DFT results

crystal; symmetry; system; theory; remark; result; measured
Al3 Mg1; Cmmm, #65; neutral Mg vacancy (V_Mg), supercell of 32 atoms, under aluminum-rich conditions; PET-MAD-S 1.6 (machine-learned potential); -; defect formation enthalpy ΔHf 0.7 eV; -
As3 Li4 P1 Zn4; P-43m, #215; -; GGA-PBEsol; -; ΔEf -0.5 eV/atom; -
(110) cubic K3Sb surface; -; thickness t = 5.9 Å; GGA-PBEsol; -; surface energy γ 0.2 J/m²; -
(10-10) Ga1 In1 N2 surface; R-3m, #166; thickness t = 3.6 Å; GGA-PBE; doubtful: it includes the strain energy of another functional's geometry; surface energy γ 1.4 J/m²; -
Pb2Si3Ge5; C2; -; r²SCAN; -; volume 25 Å^3/atom; -
(10-10) Al3 Pt2 surface; P-3m1, #164; thickness t = 7.3 Å; GGA-PBEsol; -; WF 4.7 eV; -
Al1 Ga1 P2; I-42d, #122; -; GGA-PBEsol; -; "unit cell dimension a 5.455 Å; c-axis lattice parameter 10.91 Å; ρ 3.245 g cm⁻³; avg. NN distance rNN 2.361 Å; minimum distance between any two atoms 2.359 Å"; -
B2 Nb1; -; (11-20) film, with a thickness of about 9 Å; GGA-PBE; -; WF 4.8 eV; -
(11-20) As2 Ge1 Zn1 surface; R3m, #160; thickness t = 8.0 Å; PBE+D3(BJ); -; CBM depth below vacuum 4.6 eV; As2 Ge1 Zn1 (chalcopyrite, I-42d): electron affinity = 4.2 eV
aurivilliusite (Hg2OI); -; sheet, 2-layer slab; PBE+D3(BJ); doubtful: the cells may differ in a second way, such as a distortion that only some of them made, so their differences needn't come from the stated change; E_vac − E_VBM 6.0 eV; -
AlPO4; P21; -; HSE; -; computed Eg 7.2 eV; AlPO4 (phase not stated): optical gap = 8.1 eV
(010) Ge1 Ni2 Si1 surface; P2_1/m, #11; thickness t = 5.1 Å; r²SCAN; doubtful: it includes the strain energy of another functional's geometry; surface energy γ 1.8 J/m²; -
Cd1 Ge2 Mg1 P4; I-4, #82; -; GGA-PBEsol; -; ΔEf -0.2 eV/atom; -
O6 Sr1 Te2; Cmcm, #63; -; r2SCAN+D4; -; "direction-averaged optical dielectric constant 4.109; static refractive index n(0) averaged over directions 2.027"; -
As1 Sb1 Si1 Zn1; R3m, #160; neutral interstitial Zn (Zn_i), 28 atoms/cell; optB88-vdW; -; electronic DOS in a window of about ±0.4 eV centered on the Fermi energy 0.159 states/eV per atom; -
(111) cubic SrF2 surface; -; thickness t = 16.9 Å; rev-vdW-DF2; -; E_vac − E_VBM 7.9 eV; SrF2 (Fm-3m): ionisation energy = 10.96 eV (printed as work function, Fermi energy plus half the gap)
Cd1 Ge1 Li2 Se4; I-42m, #121; Cd-site In (In_Cd), 1 of 5 replaced; PET-OMAD-S (machine-learned potential); -; energy of substitution 0.1 eV; -
(10-10) O1 Zn1 surface; -; thickness t = 11.4 Å; HSE06@PBE; -; CBM depth below vacuum 4.9 eV; electron affinity = 4.6 eV ((10-10) face)
S2 Sb2 Sn1 Te2; R3m, #160; sheet, number of layers: 1; SevenNet-0 (machine-learned potential); doubtful: it includes the strain energy of another functional's geometry; ΔEf -0.2 eV/atom; -
YInSi2O7; C2; -; GGA-PBE; -; "unit cell dimension a 6.820 Å; cell length b 8.885 Å; c-axis lattice parameter 4.763 Å; ρ 4.373 g cm⁻³; avg. NN distance rNN 1.747 Å; ∠(a, c) of the conventional cell 101.8 degrees"; -
IrO2; P42/mnm; (001) surface, 6.3 Å film; SevenNet-0 (machine-learned potential); -; surface energy γ 1.5 J/m²; -
Ge1 Si1 Ta1; P3_212, #153; -; GGA-PBE; -; "unit cell dimension a 4.908 Å; c-axis lattice parameter 6.705 Å; ρ 10.03 g cm⁻³; avg. NN distance rNN 2.634 Å; minimum distance between any two atoms 2.624 Å"; -
(010) Mg1 O3 Zn2 surface; Imm2, #44; thickness t = 19.4 Å; HSE06@PBE; -; E_vac − E_VBM 7.6 eV; -
(100) wurtzite-derived MgGeN2 surface; -; thickness t = 8.3 Å; GGA-PBEsol; -; CBM depth below vacuum 3.5 eV; -
Ru1 Si1 W1; P31m, #157; neutral W-on-Si antisite (W_Si) (3-fold site), 27-atom cell, μi = μi(pure element); GGA-PBEsol; -; defect formation enthalpy ΔHf 2.5 eV; -
Al3 Ga3 In2 N8; P-4, #81; -; MACE-MPA-0 (machine-learned potential); -; volume 12 Å^3/atom; -
Ga12 Sb1 Se3 Te8; P31m, #157; middle pair; PBE+D3(BJ); doubtful; "net spin magnetic moment per cell 0.245 μ_B; largest single-site spin moment (m_max) 0.018 μ_B; pair association energy (negative favors association) 0.166 eV"; -
Nb1 S8 Sb2 Ta1; -; sheet; HSE; -; computed Eg 0.0 eV; -
wurtzite ZnS; P63mc; neutral Zn vacancy, 36-atom cell; PBE0; doubtful: the cell, or its vacuum, may be too small for this result; "computed widest gap in the density of states around EF 2.794 eV; computed gap between the highest occupied and lowest unoccupied levels 0.958 eV"; undoped ZnS (2H, P63mc): band gap = 3.91 eV (2 K, gap at Gamma)
CuSe; P4/nmm; -; PBEsol+D3(BJ)+SOC; -; "electronic DOS in a window of about ±0.2 eV centered on the Fermi energy 0.669 states/eV per atom; ⟨vF⟩ 4.721 10⁵ m/s"; -
Bi1 S3 Sb1; R3m, #160; sheet, 2-layer slab; PBE+D3(BJ); -; "avg. NN distance rNN 2.735 Å; vertical height h between the lowest and highest atoms 15.72 Å; mean spacing of neighbouring layers 9.157 Å"; -
(001) rock salt ScN surface; -; thickness t = 6.8 Å; GGA-PBE; -; surface energy γ 1.2 J/m²; -